{"formula": "tetragonal Fe4Pt4Ni", "sg": "No. 139", "xc": "GGA-PBEsol", "density of states within about 0.2 eV of the Fermi level [states/eV per atom]": 1.060, "spin polarisation near the Fermi level [%]": -50.33, "shear modulus (Hill average) [GPa]": 61.86, "Young's modulus (Hill average) [GPa]": 169.9, "elastic constant C11 [GPa]": 311.4, "elastic constant C12 [GPa]": 169.4}
{"formula": "zincblende InN", "case": "Na(In) center, 1 of 16 replaced", "xc": "GGA-PBEsol", "remark": "doubtful: the moment doesn't fit the electron count, so bands are partly filled on this k-mesh", "theoretical gap between filled and empty levels [eV]": 0.000}
{"formula": "monoclinic Ta5C2N3", "sg": "No. 8", "case": "Zr(Ta) center (site 5 of 5), 1 of 15 replaced", "xc": "HSEsol+SOC", "density of states within about 0.4 eV of the Fermi level [states/eV per atom]": 0.379}
{"formula": "orthorhombic Ga6N3P2As", "sg": "No. 21", "xc": "MACE-MPA-0 (machine-learned potential)", "bulk modulus [GPa]": 70}
{"formula": "orthorhombic Rh2SnPb3", "sg": "No. 42", "xc": "OFR2", "density of states within about 0.4 eV of the Fermi level [states/eV per atom]": 0.538}
{"formula": "orthorhombic Mg3Al13", "sg": "No. 38", "case": "neutral Al(Mg) center (next to 11 Al and 1 Mg), simulation box of 32 atoms", "xc": "AM05", "remark": "doubtful: the k-mesh, or the interpolation on it, may be too coarse", "density of states within about 0.4 eV of the Fermi level [states/eV per atom]": 0.347}
{"formula": "tetragonal Y2InGaAl4", "sg": "No. 123", "xc": "HSE", "theoretical band gap [eV]": 0.0}
{"formula": "tetragonal Ti4PtZn", "sg": "No. 123", "xc": "rMS-RPBEl", "density of states within about 0.2 eV of the Fermi level [states/eV per atom]": 0.676}
{"formula": "(001)-oriented monoclinic CuZrF6 surface", "sg": "No. 12", "case": "12.4 Å thick film", "xc": "r²SCAN", "largest spin moment on one atom [μB]": 0.832}
{"formula": "tetragonal BaPt2As2", "sg": "No. 139", "case": "neutral V(Ba) center, simulation box of 30 atoms", "xc": "r²SCAN", "density of states within about 0.4 eV of the Fermi level [states/eV per atom]": 0.406}
{"formula": "Cu2SnTe3", "sg": "Cm", "case": "S substituting for Te (next to 3 Cu and 1 Sn), 1 in 15", "xc": "r²SCAN", "density of states within about 0.4 eV of the Fermi level [states/eV per atom]": 0.175}
{"formula": "HgZn2SSe2", "sg": "Imm2", "case": "(010) surface, 6.1 Å film", "xc": "HSE", "mean distance to the nearest neighbour [Å]": 2.420, "distance between the film's outermost nuclei [Å]": 4.380, "shortest distance between two atoms [Å]": 2.309}
{"formula": "(110)-oriented orthorhombic Ba3LaO4 surface", "sg": "No. 31", "case": "11.5 Å thick film", "xc": "GGA-PBEsol", "density of states within about 0.2 eV of the Fermi level [states/eV per atom]": 0.391}
{"formula": "(11-20)-oriented rhombohedral LaRuCo2 surface", "sg": "No. 160", "case": "6.2 Å thick film", "xc": "r2SCAN+rVV10", "work function [eV]": 3.6}
{"formula": "BiSbSeTe2", "sg": "R-3m", "case": "sheet, 2 layers", "xc": "HISS+SOC", "electron affinity [eV]": 5.0}
{"formula": "(001)-oriented monoclinic Sc2CrC2 surface", "sg": "No. 12", "case": "5.5 Å thick film", "xc": "HSE", "work function [eV]": 3.0}
{"formula": "(010)-oriented monoclinic BaSr5O6 surface", "sg": "No. 12", "case": "16.5 Å thick film", "xc": "HSE", "ionization energy [eV]": 3.8}
{"formula": "(001)-oriented triclinic TiNb2Mo6 surface", "sg": "No. 2", "case": "15.1 Å thick film", "xc": "LDA", "density of states within about 0.2 eV of the Fermi level [states/eV per atom]": 0.817}
{"formula": "RbSr2TaO5", "sg": "Immm", "case": "(010) surface, 12.5 Å film", "xc": "EV93", "electron affinity [eV]": 3.0}
{"formula": "rhombohedral SrHfSb2", "sg": "No. 166", "xc": "r²SCAN", "density of states within about 0.4 eV of the Fermi level [states/eV per atom]": 0.188}
{"formula": "orthorhombic Sr2Fe3O3S2", "sg": "No. 55", "xc": "HSE", "density of states within about 0.4 eV of the Fermi level [states/eV per atom]": 0.015, "largest spin moment on one atom [μB]": 3.450, "measured": "ordered moment = 3.75 μB (for Fe, 2 K, neutron powder diffraction)"}
{"formula": "tetragonal NbCoAl5", "sg": "No. 123", "case": "neutral V(Co) center, 28-atom supercell, referenced to the pure elements", "xc": "OFR2", "remark": "doubtful: it includes the strain energy of another functional's geometry", "formation energy [eV]": 2.0}
{"formula": "Pb8S4Te3Se", "case": "two-dimensional (2D) nanosheet", "xc": "LDA", "remark": "doubtful", "electron affinity [eV]": 3.4}
{"formula": "(0001)-oriented trigonal Sr3As2 surface", "sg": "No. 164", "case": "13.5 Å thick film", "xc": "WC", "theoretical band gap [eV]": 1.2}
{"formula": "orthorhombic Ba2SnTeS6", "sg": "No. 31", "xc": "GGA-PBEsol", "electron effective mass [electron masses]": 0.66}
{"formula": "monoclinic HfSn2S4Se2", "sg": "No. 12", "case": "two-dimensional (2D) nanosheet, 3 layers thick", "xc": "r2SCAN+D3(BJ)", "electron affinity [eV]": 5.5}
{"formula": "Sc4BBi2", "sg": "I4/mmm", "case": "Si substituting for Bi, 1 in 10", "xc": "N12", "remark": "doubtful: it includes the strain energy of another functional's geometry", "substitution energy [eV]": 0.3}
{"formula": "(010)-oriented orthorhombic Ga5NPAs3 surface", "sg": "No. 44", "case": "7.6 Å thick film", "xc": "MACE-MPA-0+D3(BJ) (machine-learned potential)", "surface energy [J/m²]": 0.7}
{"formula": "(100)-oriented tetragonal TiSiO4 surface", "sg": "No. 113", "case": "4.4 Å thick film", "xc": "r²SCAN", "electron affinity [eV]": 4.7}
{"formula": "tetragonal TiCr5Si2", "sg": "No. 115", "xc": "WC", "remark": "doubtful: it includes the strain energy of another functional's geometry", "energy of mixing from Ti3Si and Cr3Si in the Pm-3n structure [meV/atom]": -8.493}
{"formula": "monoclinic Li2Cu2TeO6", "sg": "No. 12", "case": "neutral V(Cu) center, 33-atom supercell, referenced to the pure elements", "xc": "optPBE-vdW", "remark": "doubtful: it includes the strain energy of another functional's geometry", "formation energy [eV]": 1.5}
{"formula": "hexagonal Ti6IrGe2", "sg": "No. 189", "case": "neutral V(Ge) center, 27-atom supercell, referenced to the pure elements", "xc": "GGA-PBEsol", "formation energy [eV]": 3.9}